{"compound": "Br6 Cd1 Cs1 Lu1", "space_group": "P312", "method": "MACE-MPA-0 (machine-learned potential)", "lowest optical phonon at the zone centre (negative if imaginary) [cm⁻¹]": 33.30}
{"compound": "RbAgC2", "space_group": "P4/mmm", "method": "GGA-PBEsol", "remark": "without LO-TO splitting", "highest zone-center phonon [cm⁻¹]": 1992, "experiment": "highest zone-centre phonon 1961 cm⁻¹ (powder, Raman)"}
{"compound": "Gd1 Na1 Se2", "space_group": "R-3m", "method": "r²SCAN50", "computed band gap [eV]": 4.70}
{"compound": "GaAl4N5", "space_group": "I4/m", "system": "+1% uniaxial strain along [001]", "method": "G0W0+BSE", "refractive index at 589 nm with excitons": 2.335}
{"compound": "Ge1 Sb1 Se3", "space_group": "R3m", "system": "in the GeSbTe3 lattice", "method": "SCAN+rVV10", "density of states within about 0.2 eV of the Fermi level [states/eV per atom]": 0.845}
{"compound": "Rb2AgRhH6", "space_group": "P-3m1", "method": "GGA-PBEsol", "formation energy [eV per atom]": -0.28}
{"compound": "Al5 Ni1 Y3", "space_group": "P-62m", "method": "r²SCAN", "density of states within about 0.2 eV of the Fermi level [states/eV per atom]": 0.309}
{"compound": "ScWN3", "space_group": "P21/m", "method": "r²SCAN", "volume [Å³ per atom]": 13.9}